Calculated properties

With r2SCAN, we obtain for trigonal AlFeMn in P3m1, #156 a max. atomic moment of 3.40 μB, a net magnetization of 1.73 T, a magnitude of the spin polarization at the Fermi level of 9 % and a FM stabilisation energy against the most favourable competing order of 37 meV per magnetic atom.
Calculations on orthorhombic VNaCs2S4 in Fddd, #70 with HSE06 yield a computed smallest valence-to-conduction band separation at the same k-point of 2.72 eV.
With HSE06, we obtain for Tl2ThCl6 in P312 a computed smallest valence-to-conduction band separation at the same k-point of 4.15 eV.
With r2SCAN, we obtain for KCaMn2O5 in P4/mmm an average volume per atom of 11.8 Å3/atom.
With r2SCAN, we obtain for rhombohedral InAsF6 in R-3, #148 a magnetic moment per atom of 0.00 Bohr magnetons per atom.
Calculations on CoSb2O6 in P-31m (double counting: following, kelvin: 1200) with PBEsol+DMFT at 1200 K, paramagnetic yield a DMFT spectral gap in the paramagnetic state of 2.1 eV, a maximum single-axis long-lived local moment of the paramagnetic phase from DMFT of 2.9 μB and a largest DMFT instantaneous local moment m_inst along the spin quantisation axis of 2.93 μB. Experimentally, CoSb2O6 (P42/mnm) has an optical gap of 1.82 eV (powder, UV-visible spectroscopy).
With PBE, we obtain for B2 CoFe an E_form of -0.07 eV per atom.
Calculations on tetragonal ReAlBeO6 in P-421m, #113 with r2SCAN+rVV10 yield a shear modulus of elasticity of 32.7 GPa and an E of 83.5 GPa.
With r2SCANh, we obtain for cubic LiNaS in P213, #198 an E_form of -1.36 eV per atom.
With r2SCAN, we obtain for tetragonal Bi4ZnLa2 in P-4m2, #115 a bulk modulus of 54 GPa.
With PET-MAD corrected by r2SCAN, by classical dynamics, we obtain for triclinic V8Be3MgO24 in P1, #1 (temperature: 800) a linear expansion coefficient α_L averaged over 300–800 K of -5.2 ppm/K.
Calculations on Ag2Be3Te4 in P-4m2 with r2SCAN yield an E_form of -0.25 eV per atom.
With PBE, we obtain for orthorhombic Mo2Pr2Si4C in Cmmm, #65 a D_calc of 6.19 g/cm^3, an energy above the convex hull of competing phases of 20 meV per atom and a DOS(E_F) of 0.52 per eV per atom.
With r2SCAN, we obtain for YbAgSb in P63mc a bulk modulus of 61 GPa.
With PBEsol+U+V (U and V by linear response), we obtain for K2CoPdF6 in P-1 (element: Pd) a maximum atomic moment m_max within PBEsol+U+V of 2.59 μB.
Calculations on monoclinic PdNa2Br5 in C2/c, #15 with r2SCAN+rVV10 yield an E_form of -1.02 eV per atom.
Calculations on orthorhombic MnCoO2 in Pmn21, #31 with r2SCAN+U yield a magnetic moment per atom of 0.00 Bohr magnetons per atom.
Calculations on orthorhombic PtMgSi in Imm2, #44 with r2SCAN yield a magnetic moment per atom of 0.00 Bohr magnetons per atom.
Calculations on monoclinic Al2Fe2Ca4O11 in C2, #5 with r2SCAN yield a magnetic moment per atom of 0.00 Bohr magnetons per atom.
With r2SCAN, we obtain for cubic AuCu4Y in F-43m, #216 a D_calc of 10.16 g/cm^3, an energy above the convex hull of competing phases of -17 meV per atom, a cohesive energy E_c of 4.20 eV per atom and a DOS(E_F) of 0.55 per eV per atom.
Calculations on ReP2 in Pnnm with PBE yield an average volume per atom of 15.4 Å3/atom.
With AFQMC on cohesion (against r2SCAN+rVV10), we obtain for rock-salt AgBr in Fm-3m an AFQMC correction to E_coh of -0.12 eV per atom.
Calculations on cubic InMnNa2 in F-43m, #216 with r2SCANh yield a magnetic moment per atom of 0.02 Bohr magnetons per atom.
Calculations on orthorhombic PtNaRbTe2 in Pmmn, #59 with r2SCAN+rVV10 yield an average volume per atom of 30.5 Å3/atom.